Computed values

[HSE06 hybrid DFT] ZrNbSiC in P-6m2, on the lattice of ZrNbAlC: calculated band gap = 0.00 eV
[HSE12s] trigonal Zn2BeSeTe2 in P3m1: calculated band gap = 1.98 eV
[HSE06 hybrid DFT] rhombohedral MgCd3S2Te2 in R3m: calculated band gap = 0.97 eV
[HSE06 hybrid DFT] cubic Ga4Mn in Im-3m, under biaxial strain of +1% in the (111) plane: calculated band gap = 0.00 eV [observed: unstrained Ga4Mn (Im-3m): band gap = 0 eV (a metal, no gap)]